Ba2GdInTe5 [No. 36] by RPBE -> spin moment of Gd 6.91 μB
β-palladium monohydride by revPBE -> lattice constant a 4.155 Å [observed: a = 4.09 Å]
EuZn2P2 [No. 164] by r2SCAN+rVV10 -> volume 19.4 Å³ per atom
Mo5Ge3 [No. 193] by DFT-LDA -> net moment 0.00 μB per atom
SrSn2Se4 [No. 43] by r2SCAN0 (remark: it relaxed far from the starting structure) -> energy of formation -1.00 eV per atom
cubic perovskite caesium calcium chloride, cell and ions relaxed in r2SCAN+rVV10 by r2SCAN0 -> theoretical least direct gap 8.20 eV
NbBr5 (niobium(V) bromide) [No. 2] by vdW-DF3-opt2 -> theoretical least direct gap 1.52 eV
zinc-blende gallium mononitride [No. 216] by B3LYP (remark: without LO-TO splitting) -> top optical phonon 532 cm⁻¹ [observed: highest zone-centre phonon 552 cm⁻¹]
W (wolfram) [No. 229] by B3LYP -> bulk modulus 309 GPa [observed: bulk modulus 323.2 GPa (298 K, isothermal)]
fluorapatite (pentacalcium fluoride triphosphate) by r2SCAN meta-GGA -> isotropic shear modulus 44.7 GPa, isotropic Young's modulus 116 GPa, isotropic Poisson's ratio 0.296, elastic constant C11 152 GPa, elastic constant C12 49.2 GPa, elastic constant C13 67.0 GPa [observed: shear modulus 46.6 GPa (fluorapatite, isotropic polycrystal average), Young's modulus 119 GPa (ceramic), Poisson's ratio 0.28 (apatite, powder, natural mineral, isotropic compact, extrapolated from high pressure to full density, ultrasonic wave propagation), C11 141 GPa (fluorapatite, 298 K), C12 50 GPa (by ultrasound, on a single crystal), C13 56 GPa (fluorapatite, 298 K)]
RhSb3 (rhodium triantimonide) [No. 204] by OFR2 -> elastic constant C33 198 GPa, elastic constant C44 51.3 GPa, elastic constant C66 51.3 GPa
c-boron monoarsenide by HSEsol -> TO phonon at Γ 726 cm⁻¹ [observed: zone-centre TO phonon 695 cm⁻¹ (zinc blende, Raman scattering)]